Crystal & Space group & Case & Functional & Remark & Result & experiment \\
\hline
Li3TaO4 & I-43m & Mg substituting for Li, 1 in 12 & B3PW91 & - & calculated largest energy gap near the Fermi level 4.465 eV; calculated E_LUMO − E_HOMO 1.073 eV; total spin magnetic moment of the cell 0.988 μ_B; maximum spin magnetic moment on a single atom 0.354 μ_B & undoped Li3TaO4 (alloy, Fm-3m): band gap 4.65 eV \\
orthorhombic B4PAs2Sb & Pmm2, No. 25 & - & vdW-DF3-opt2 & - & calculated largest energy gap near the Fermi level 0.629 eV; calculated E_LUMO − E_HOMO 0.629 eV & - \\
monoclinic NiWO4 & - & substitutional C impurity at the O site (next to 2 Ni and 1 W), sublattice concentration 1/16 & HISS & not the ground state & calculated largest energy gap near the Fermi level 2.320 eV; calculated E_LUMO − E_HOMO 2.320 eV; total spin magnetic moment of the cell 8 μ_B; maximum spin magnetic moment on a single atom 1.787 μ_B & undoped NiWO4 (wolframite, P2/c): band gap 2.97 eV \\
triclinic BiAs2S4 & P1, No. 1 & substitutional Te impurity at the Bi site (site 1 of 2), sublattice concentration 1/4 & SCAN+rVV10 & - & calculated largest energy gap near the Fermi level 1.190 eV; calculated E_LUMO − E_HOMO 0.000 eV & - \\
Ge2O3 & - & substitutional Se impurity at the O site in a sheet, sublattice concentration 1/18 & HSE06 & - & calculated largest energy gap near the Fermi level 4.275 eV; calculated E_LUMO − E_HOMO 4.275 eV & - \\
orthorhombic GaAl4P2As3 & Imm2, No. 44 & neutral vacancy on the Al sublattice (site 2 of 4), 30-atom supercell & r²SCAN & - & calculated largest energy gap near the Fermi level 0.990 eV; calculated E_LUMO − E_HOMO 0.000 eV & - \\
rhombohedral SrSnO3 & R-3c, No. 167 & substitutional Ag impurity at the Sr site, 12.5% Ag substitution & HSE06 & - & calculated largest energy gap near the Fermi level 2.820 eV; calculated E_LUMO − E_HOMO 0.324 eV; total spin magnetic moment of the cell 1 μ_B; maximum spin magnetic moment on a single atom 0.309 μ_B & undoped SrSnO3 (Pnma): band gap 3.93 eV \\
monoclinic BaSbGaS4 & P21/m, No. 11 & neutral vacancy on the S sublattice (site 3 of 3), 28-atom supercell & DD-RSH-CAM & - & calculated largest energy gap near the Fermi level 2.977 eV; calculated E_LUMO − E_HOMO 2.977 eV & - \\
rhombohedral MgBiO3 & R3, No. 146 & - & HSE06 & - & calculated largest energy gap near the Fermi level 2.160 eV; calculated E_LUMO − E_HOMO 2.160 eV & - \\
tetragonal BaCuAsS4 & I-4, No. 82 & neutral S self-interstitial, 28-atom supercell & HSE06 & - & calculated largest energy gap near the Fermi level 2.226 eV; calculated E_LUMO − E_HOMO 2.226 eV & - \\
triclinic Ta4Pt5Ge5 & P1, No. 1 & - & HSE06 & - & calculated largest energy gap near the Fermi level 1.661 eV; calculated E_LUMO − E_HOMO 1.661 eV & - \\
thortveitite (Sc2Si2O7) & - & substitutional Sb impurity at the Sc site, 25% Sb substitution & r²SCAN & - & calculated largest energy gap near the Fermi level 3.291 eV; calculated E_LUMO − E_HOMO 3.291 eV & - \\
orthorhombic Ag2SbBS4 & Pmn21, No. 31 & neutral vacancy on the Sb sublattice, 32-atom supercell & PBEsol & - & calculated largest energy gap near the Fermi level 0.828 eV; calculated E_LUMO − E_HOMO 0.000 eV & - \\
Ag3AsO4 & P-1 & - & r²SCAN+D3(BJ) & - & calculated largest energy gap near the Fermi level 0.341 eV; calculated E_LUMO − E_HOMO 0.341 eV & Ag3AsO4 (P-43n): band gap 1.55 eV (powder, diffuse reflectance) \\
monoclinic Bi4Si6O17Br & Pm, No. 6 & - & HSE06 & - & calculated largest energy gap near the Fermi level 4.180 eV; calculated E_LUMO − E_HOMO 0.000 eV & - \\
trigonal Pb2CdSe3 & P-3m1, No. 164 & - & HSE06 & - & calculated largest energy gap near the Fermi level 0.951 eV; calculated E_LUMO − E_HOMO 0.951 eV & - \\
rhombohedral Mg2MoInO6 & R3, No. 146 & substitutional Li impurity at the Mg site (site 1 of 2), sublattice concentration 1/8 & PBE0-1/3 & doubtful & calculated largest energy gap near the Fermi level 3.316 eV & - \\
MoTlOCl4 & - & substitutional P impurity at the O site in a sheet, sublattice concentration 1/4 & HSE03 & - & calculated largest energy gap near the Fermi level 1.835 eV; calculated E_LUMO − E_HOMO 1.835 eV; total spin magnetic moment of the cell 3 μ_B; maximum spin magnetic moment on a single atom 0.470 μ_B & - \\
tetragonal Al2S3 & I41md, No. 109 & neutral vacancy on the S sublattice (2-fold site), 40-atom supercell & HSE06 & - & calculated largest energy gap near the Fermi level 3.709 eV; calculated E_LUMO − E_HOMO 3.709 eV & undoped Al2S3 (α, P61): band gap 4.1 eV (300 K) \\
rhombohedral KIrS2 & R-3m, No. 166 & neutral S self-interstitial, 28-atom supercell & evGW0@r²SCAN & - & calculated largest energy gap near the Fermi level 2.295 eV; calculated E_LUMO − E_HOMO 2.295 eV & - \\
GaN & - & - & sX-LDA & - & calculated largest energy gap near the Fermi level 2.863 eV; calculated E_LUMO − E_HOMO 2.863 eV & band gap 3.39 eV (2H, direct) \\
monoclinic Ge2SSe3 & Cm, No. 8 & substitutional Te impurity at the Se site (site 1 of 3), sublattice concentration 1/18 & N12-SX & - & calculated largest energy gap near the Fermi level 1.956 eV; calculated E_LUMO − E_HOMO 1.956 eV & - \\
monoclinic Bi3AsS3 & P21/m, No. 11 & - & r²SCAN & - & calculated largest energy gap near the Fermi level 0.738 eV; calculated E_LUMO − E_HOMO 0.738 eV & - \\
trigonal BaMnWO6 & P312, No. 149 & neutral Ba self-interstitial, 27-atom supercell & r²SCAN & - & calculated largest energy gap near the Fermi level 1.294 eV; calculated E_LUMO − E_HOMO 1.294 eV & - \\
rhombohedral SrGeF6 & R-3, No. 148 & neutral vacancy on the F sublattice, 32-atom supercell & HSE06 & - & calculated largest energy gap near the Fermi level 4.027 eV; calculated E_LUMO − E_HOMO 2.478 eV; total spin magnetic moment of the cell 1 μ_B; maximum spin magnetic moment on a single atom 0.203 μ_B & - \\
Pb7SSe4Te2 & C2/m & - & LDA & - & calculated largest energy gap near the Fermi level 0.392 eV; calculated E_LUMO − E_HOMO 0.392 eV & - \\
BaCaMnTe3 & Cmcm & - & HSE06 & not the ground state & calculated largest energy gap near the Fermi level 1.987 eV; calculated E_LUMO − E_HOMO 1.987 eV; maximum spin magnetic moment on a single atom 4.438 μ_B & - \\
hexagonal CaPdO3 & P6322, No. 182 & neutral vacancy on the Pd sublattice, 30-atom supercell & DD-r²SCANH & - & calculated largest energy gap near the Fermi level 0.946 eV; calculated E_LUMO − E_HOMO 0.000 eV; total spin magnetic moment of the cell 4 μ_B; maximum spin magnetic moment on a single atom 0.533 μ_B & - \\
PtPd2Te3Se3 & - & two-dimensional (2D) nanosheet & r²SCAN & - & calculated largest energy gap near the Fermi level 0.700 eV; calculated E_LUMO − E_HOMO 0.700 eV & - \\
H2Cd2SO6 & C2/c & - & vdW-DF3-opt1 & - & calculated largest energy gap near the Fermi level 2.668 eV; calculated E_LUMO − E_HOMO 2.668 eV & - \\
orthorhombic Mg2AsN3 & Cmc21, No. 36 & substitutional S impurity at the N site (next to 1 As), sublattice concentration 1/24 & PBEsol0 & doubtful: the cell isn't fully relaxed & calculated largest energy gap near the Fermi level 2.812 eV; calculated E_LUMO − E_HOMO 1.483 eV; total spin magnetic moment of the cell 1 μ_B; maximum spin magnetic moment on a single atom 0.215 μ_B & - \\
Cs2TeO2F4 & C2/m & - & HSE06 & - & calculated largest energy gap near the Fermi level 5.154 eV; calculated E_LUMO − E_HOMO 5.154 eV & - \\